DFT results

Q: What does PBEsol give for sulvanite-type Cu₃NbSe₄?
A: The lattice parameter a is 5.600 Å, the ρ_calc is 5.667 g/cm3 and the mean nearest-neighbor separation is 2.433 Å.
Experiment gives it a = 5.638 Å (X-ray diffraction).

Task: estimate the PBEsol result for 6H-SiC.
Answer: lattice parameter a 3.080 Å, cell parameter along the c axis 15.12 Å, ρ_calc 3.216 g/cm3, mean nearest-neighbor separation 1.886 Å, minimum first-shell coordination distance d_min of C 1.885 Å and longest C bond length in the first coordination shell 1.895 Å
In experiments on SiC (P63mc), a = 3.081, c = 15.17 Å (6H, 298 K) and the density is 3.2 g/cm³ (α (6H)).

Task: estimate the PBEsol result for zinc-blende AlAs (space group No. 216).
Answer: lattice parameter a 5.679 Å, ρ_calc 3.695 g/cm3, mean nearest-neighbor separation 2.459 Å, minimum first-shell coordination distance d_min of As 2.459 Å and longest As bond length in the first coordination shell 2.459 Å
Experimentally, it has a = 5.661 Å (zincblende, 298 K) and a density of 3.73 g/cm³ (300 K).

Q: What does PBEsol give for perovskite Ti₃AlC?
A: The lattice parameter a is 4.140 Å, the ρ_calc is 4.273 g/cm3, the mean nearest-neighbor separation is 2.242 Å and the average distance between Al and its 12 nearest neighbours is 2.927 Å.
Measurements on it find a = 4.156 Å (perovskite).

Q: What does PBEsol give for wurtzite GaN ((0001) plane strained biaxially by +0.75%)?
A: The lattice parameter a is 3.207 Å, the cell parameter along the c axis is 5.166 Å, the ρ_calc is 6.045 g/cm3, the mean nearest-neighbor separation is 1.955 Å, the minimum first-shell coordination distance d_min of N is 1.955 Å and the longest N bond length in the first coordination shell is 1.955 Å.
In experiments on unstrained GaN (wurtzite, P63mc), the density is 6.15 g/cm³. In experiments on unstrained GaN (α, P63mc), a = 3.189, c = 5.184 Å.

Q: What does PBEsol give for β-brass (CuZn) ((111) plane strained biaxially by +1%)?
A: The lattice parameter a is 2.923 Å, the ρ_calc is 8.574 g/cm3, the mean nearest-neighbor separation is 2.504 Å, the minimum first-shell coordination distance d_min of Zn is 2.504 Å, the longest Zn bond length in the first coordination shell is 2.540 Å and the out-of-plane strain normal to (111) is -0.614 %.
In experiments on unstrained CuZn (zhanghengite, Pm-3m), the density is 8.32 g/cm³ (calculated from X-ray cell). In experiments on unstrained CuZn (β-brass, CsCl type, Pm-3m), a = 2.94 Å (298 K).

Task: estimate the PBEsol result for HfZr₂TiN₄ (space group No. 119).
Answer: lattice parameter a 4.475 Å, cell parameter along the c axis 8.914 Å, ρ_calc 8.650 g/cm3 and mean nearest-neighbor separation 2.204 Å

Q: What does PBEsol give for In2AlN3 (space group P-3m1)?
A: The lattice parameter a is 3.148 Å, the cell parameter along the c axis is 7.798 Å, the ρ_calc is 7.411 g/cm3, the mean nearest-neighbor separation is 2.201 Å, the minimum first-shell coordination distance d_min of N is 2.122 Å and the longest N bond length in the first coordination shell is 2.310 Å.